Simulation summary

With DFT-LDA, we obtain for VTaCN in P6̄m2, #187 a formation enthalpy of -1.0 eV/atom.

With r2SCAN meta-GGA, we obtain for CuCaSb in P6₃/mmc, #194 a formation enthalpy of -0.8 eV/atom.

With DFT (PBEsol), we obtain for TiNbCu2 in P-6m2 a formation enthalpy of 0.2 eV/atom.

In the lab, Pt2Al3 (P-3m1) shows a formation enthalpy of -475 kJ/mol (quoted from the de Boer and Pretorius compilations). With DFT (PBEsol), we obtain for Pt2Al3 in P-3m1 a formation enthalpy of -1.0 eV/atom.

Calculations on Na4BrF3 in Pm-3m with DFT (PBE) yield a formation enthalpy of -2.3 eV/atom.

Calculations on Zr₃CN₂ in I4/mmm, #139 with r2SCAN meta-GGA yield a formation enthalpy of -1.7 eV/atom.

With PET-MAD-S 1.6 (machine-learned potential), we obtain for VCu₃Se₄ in I4̄3m, #217 a formation enthalpy of -0.1 eV/atom.

Calculations on Al₂YScN₄ in P4mm, #99 with DFT (PBE) (remark: doubtful: it includes the strain energy of another functional's geometry) yield a formation enthalpy of -1.3 eV/atom.

Measurements on HfB (phase not stated) find a formation enthalpy of -47 kcal/mol, or -1.02 eV/atom (298 K). Calculations on rock salt HfB with PET-OMAD-S (machine-learned potential) yield a formation enthalpy of -0.4 eV/atom.

In the lab, TiH2 (Fm-3m) shows a formation enthalpy of -130.3 kJ/mol (reaction calorimetry with H2 gas at 323 K). Calculations on TiH₂ in P4₂/mnm, #136 with rev-vdW-DF2 yield a formation enthalpy of -0.3 eV/atom.

In experiments on Mg2Ca (Laves phase, P63/mmc), the formation enthalpy is -39.4 kJ/mol, or -0.136 eV/atom (298 K, acid solution calorimetry). Calculations on Mg₂Ca in P6/mmm, #191 with DFT (PBEsol) yield a formation enthalpy of 0.0 eV/atom.

Calculations on delafossite GaAgO₂ in R3̄m, #166 with DFT (PBEsol) yield a formation enthalpy of -1.3 eV/atom.

Measurements on NbC (Fm-3m) find a formation enthalpy of -0.72852 eV/atom (298.15 K). Calculations on rock-salt NbC in Fm-3m with MACE-MPA-0 (machine-learned potential) yield a formation enthalpy of -0.6 eV/atom.

With PW91, we obtain for Zn₂MgSe₃ in I4̄m2, #119 (remark: doubtful: it includes the strain energy of another functional's geometry) a formation enthalpy of -0.9 eV/atom.

Calculations on AgTi3 in I4/mmm with PET-OMat-S (machine-learned potential) yield a formation enthalpy of 0.1 eV/atom.

Calculations on tetragonal InTlSe₂ with DFT-LDA yield a formation enthalpy of -0.5 eV/atom.

Calculations on Cu₂Ca in I4/mmm, #139 with DFT (PBEsol) yield a formation enthalpy of 0.0 eV/atom.

Calculations on TaMo2 in I4/mmm with DFT (PBEsol) yield a formation enthalpy of -0.2 eV/atom.

Measurements on ZnCu (Pm-3m) find a formation enthalpy of -23 kJ/mol. Calculations on β-brass (ZnCu) in Pm3̄m, #221 with DFT (PBEsol) yield a formation enthalpy of -0.1 eV/atom.

Calculations on Hf2TiC3 in P-3m1 with r2SCAN meta-GGA yield a formation enthalpy of -1.1 eV/atom.

With DFT (PBEsol), we obtain for TiMoCu2 in P-6m2 a formation enthalpy of 0.2 eV/atom.

Calculations on AlNiRuTa in P4mm, #99 with DFT (PBE) (remark: doubtful: it includes the strain energy of another functional's geometry) yield a formation enthalpy of -0.5 eV/atom.

With DFT (PBEsol), we obtain for MgZn2S3 in P3m1 a formation enthalpy of -1.0 eV/atom.

Calculations on Nb₃TiH₈ in Pm3̄m, #221 with DFT (PBE) (remark: doubtful: it includes the strain energy of another functional's geometry) yield a formation enthalpy of -0.3 eV/atom.

Calculations on AlCuIr₂ in P3m1, #156 with DFT (PBE) yield a formation enthalpy of -0.1 eV/atom.

With DFT (PBEsol), we obtain for LiISe₃ in P6₃, #173 (remark: doubtful) a formation enthalpy of -0.3 eV/atom.

With PET-OMAD-S (machine-learned potential), we obtain for NbTa₃C₄ in Pm3̄m, #221 a formation enthalpy of -0.7 eV/atom.

Calculations on Cr3Si-type OsMo₃ with PET-OMat-S (machine-learned potential) yield a formation enthalpy of 0.0 eV/atom.

With PET-OMAD-S (machine-learned potential), we obtain for GaAlAs2 in R-3m a formation enthalpy of -0.1 eV/atom.

With DFT (PBEsol), we obtain for Al₂Ta₃HfC₂ in P3m1, #156 a formation enthalpy of -0.6 eV/atom.

Calculations on InNaSe₂ in I4/mcm, #140 with SCAN (remark: doubtful: it includes the strain energy of another functional's geometry) yield a formation enthalpy of -0.9 eV/atom.

With DFT-LDA, we obtain for SnPb₂STe₂ in P3̄m1, #164 (remark: doubtful: it includes the strain energy of another functional's geometry) a formation enthalpy of -0.4 eV/atom.